DFT results

Compound  Symmetry  Case  Theory  V/N [Å3/atom]  lab value
YAu5  P4/mmm  -  HSE  19.4  -
CaTlSbBr2Cl4  C2  -  GGA-PBEsol  33.0  -
RbTlIn2Se2  P-1  -  WC  30.8  -
RaAuTeF  P4/nmm  -  HSE  25.9  -
wurtzite AlSb  -  -2.25% biaxial strain in the (0001) plane  r²SCAN  28.5  unstrained AlSb (F-43m): volume = 28.86 Å³/atom (diffraction)
VCr3Ru4  Im-3m  -  GGA-PBEsol  12.9  -
rutile MoO2  -  -  HSE  11.3  volume = 11.02 Å³/atom (diffraction)
Sn2O3  P2_1/c  -  r2SCAN+D3(BJ)  13.9  -
Mg6Hf2ZrIn3  C2/m  at 6 GPa  HSE  19.7  -
A7 Sb  -  -1% biaxial strain in the (11-20) plane  GGA-PBEsol  29.5  unstrained Sb (R-3m): volume = 30.21 Å³/atom (299 K, diffraction)
CsPbCl3  R-3c  -  HSE  36.3  CsPbCl3 (Pm-3m): volume = 35.22 Å³/atom (diffraction)
fluorite-type CoSi2  Fm-3m  -  PET-OMAD-S (machine-learned potential)  12.5  volume = 12.87 Å³/atom (diffraction)
MoSiSb  I4mm  -  PET-OMAD-S (machine-learned potential)  16.5  -
Al5C3N  P6_3mc  +1% uniaxial strain along [11-20]  PET-OMAD-S (machine-learned potential)  11.4  unstrained Al5C3N (P63mc): volume = 11.22 Å³/atom (diffraction)
Ga2AlNP2  Imm2  -2% biaxial strain in the (001) plane  GGA-PBEsol  16.3  -
NaTiPoTe  R-3m  -  GGA-PBEsol  26.8  -
Ti3Mn  Immm  -  GGA-PBEsol  14.7  -
Rb2ThBr2I4  C2/m  -  GGA-PBEsol  42.6  -
Hf2SiGe3N8  C2/m  -  GGA-PBEsol  10.9  -
InAl2NAs2  P3m1  -1.5% biaxial strain in the (0001) plane  vdW-DF3-opt2  20.0  -
Ti2WCu  P4/mmm  -  PET-OMat-S (machine-learned potential)  15.4  -
Ni3In2Se2 shandite  -  at 4 GPa  SevenNet-0 (machine-learned potential)  16.7  -
YAgCuIn  F-43m  -  r²SCAN  19.5  -
Ti2NbPt  Fm-3m  -  AM05  15.5  -
VAu5  Amm2  -  GGA-PBEsol  16.5  -
ordered Si2.5Ge0.5C2  I-4  -  PET-MAD-S 1.6 (machine-learned potential)  12.0  -
ScZrNi2  P4/mmm  -  DFT-LDA  15.1  -
Pb3Sn2Se4Te  R3m  -  PET-OMAD-S (machine-learned potential)  28.5  -
Hf2CN  I41/amd  -  GGA-PBEsol  11.8  -
SnPbHf2O6  R3m  -  GGA-PBEsol  14.2  -
CaLaPtCu  Amm2  -  SevenNet-0 (machine-learned potential)  24.1  -
HfMoC2  R3m  -  r2SCAN+SOC  11.4  -